First-principles data

1. ScNiPdSi3 (space group I4/mmm): r²SCAN mean atomic volume 15 Å^3/atom
2. GeF4 (space group I-43m): r2SCAN+rVV10 mean atomic volume 15 Å^3/atom [observed: volume 16.50 Å³/atom (diffraction)]
3. Tc2ZrSi (space group Cmcm): r²SCAN mean atomic volume 16 Å^3/atom
4. SnFeNa3S5 (space group C222): r²SCAN mean atomic volume 26 Å^3/atom